compound, space group, case, theory, result, observed
cubic strontium molybdenum trioxide, Pm-3m, -, GGA-PBE, bulk modulus 182 GPa, -
Ti3Nb3Al2C4, P-3m1, +2% biaxial strain in the (0001) plane, GGA-PBE, density of states within about 0.4 eV of the Fermi level 0.341 states/eV per atom, -
MnFe2PtNi8, P4mm, -, PET-OMat-S (machine-learned potential), volume 11.5 Å³ per atom, -
B2 cobalt monoaluminide, Pm-3m, -, GGA-PBE, Poisson's ratio (Hill average) 0.246; longitudinal speed of sound in a polycrystal 7.279 km/s; transverse speed of sound in a polycrystal 4.221 km/s; elastic Debye temperature 616.4 K, "Debye temperature 630 K (calorimetric, adiabatic low-temperature calorimetry)"
CrFeNi2P2, P-62m, -3% biaxial strain in the (0001) plane, GGA-PBE, "density of states within about 0.4 eV of the Fermi level 0.755 states/eV per atom; spin polarisation near the Fermi level -29.17 %; largest spin moment on one atom 1.674 μB; energy relative to the unstrained cell 14.44 meV/atom; mean in-plane stress, positive in tension -7.747 GPa", -
ZrTaCN, P3m1, uniaxial strain ε = -1.2% along [1-100], GGA-PBEsol, "density of states within about 0.2 eV of the Fermi level 0.707 states/eV per atom; mean Fermi velocity 3.009 10⁵ m/s; energy relative to the unstrained cell 2.163 meV/atom; uniaxial stress, positive in tension -4.926 GPa", -
ZrSiC2, P63mc, -, r²SCAN, hole mass (harmonic mean over directions) 0.306 m_e, -
BeCd3S2Se2, Cmm2, -, GGA-PBEsol, elastic Debye temperature 245.8 K, -